DFT results

ordered Ga0.5In0.5P (Pm, monoclinic) by DFT (PBE) (remark: doubtful: it includes the strain energy of another functional's geometry) => energy of formation -0.30 eV/atom
In3As2Sb (Cm, monoclinic) by DFT (PBE) => energy of formation -0.18 eV/atom
PdNiGeSi (Pmn21, orthorhombic) by r2SCAN meta-GGA (remark: doubtful: it includes the strain energy of another functional's geometry) => energy of formation -0.37 eV/atom
In2Ga3AlSb6 (Cm, monoclinic) by r2SCAN meta-GGA => energy of formation -0.22 eV/atom
rock-salt ScSb (Fm-3m) by PET-OMat-S (machine-learned potential) => energy of formation -0.93 eV/atom; vs experimental value: formation enthalpy = -224 kJ/mol (298 K, direct synthesis calorimetry)
ordered Sn0.5Ge0.5O2 (Cmmm, orthorhombic) by PBE+D3(BJ) (remark: doubtful: it includes the strain energy of another functional's geometry) => energy of formation -1.51 eV/atom
Hf2ZrS6 (C2/m), sheet, 1 layer by PET-OMAD-S+D3(BJ) (machine-learned potential) => energy of formation -1.56 eV/atom
Ca2Sn2SiGeO10 (C2, monoclinic) by DFT-LDA => energy of formation -2.57 eV/atom
SnGe2Si3N8 (Pm, monoclinic) by r2SCAN meta-GGA => energy of formation -0.56 eV/atom
Mg3SSe2 (P-3m1) by r2SCAN meta-GGA => energy of formation -1.52 eV/atom
GeSb2Te4 (R3m), sheet, 1 layer by PET-MAD-S 1.6 (machine-learned potential) (remark: doubtful: it includes the strain energy of another functional's geometry) => energy of formation -0.09 eV/atom
ordered Hf0.5Ti0.5Si (P21/m, monoclinic) by DFT (PBE) => energy of formation -0.77 eV/atom
InP3O9 (Cc, monoclinic) by r2SCAN+D3(BJ) (remark: doubtful: it includes the strain energy of another functional's geometry) => energy of formation -2.20 eV/atom
KAg3Se2 (C2/m) by PBE+D3 (remark: doubtful: it includes the strain energy of another functional's geometry) => energy of formation -0.41 eV/atom
Ti2Mo5 (C2/m, monoclinic) by DFT (PBEsol) => energy of formation -0.12 eV/atom
InSbTe3 (R3m, rhombohedral), two-dimensional (2D) nanosheet, layer count 1 by SevenNet-0 (machine-learned potential) (remark: doubtful: it includes the strain energy of another functional's geometry) => energy of formation -0.23 eV/atom
Si4GeC (Pm) by PET-MAD-S 1.6 (machine-learned potential) => energy of formation 0.48 eV/atom
wurtzite CdTe by PW91 (remark: doubtful: it includes the strain energy of another functional's geometry) => energy of formation -0.45 eV/atom; vs experimental value: CdTe (zincblende, F-43m): formation enthalpy = -22.1 kcal/mol
NaZnAs (P4/nmm, tetragonal) by DFT (PBEsol) => energy of formation -0.40 eV/atom
Cs2SnBr3I3 (Fmm2, orthorhombic) by WC (remark: doubtful: it includes the strain energy of another functional's geometry) => energy of formation -1.24 eV/atom
LaCrGe3 (P63/mmc, hexagonal) by r2SCAN meta-GGA (remark: doubtful: it includes the strain energy of another functional's geometry) => energy of formation -0.47 eV/atom
VPd3Ni2Si2Ge (Pm, monoclinic) by DFT (PBEsol) => energy of formation -0.47 eV/atom
Se5S (C2) by rSCAN (remark: doubtful: it includes the strain energy of another functional's geometry) => energy of formation 0.05 eV/atom
ZrGeSi2N4O2 (P1, triclinic) by DFT-LDA (remark: doubtful: it includes the strain energy of another functional's geometry) => energy of formation -1.71 eV/atom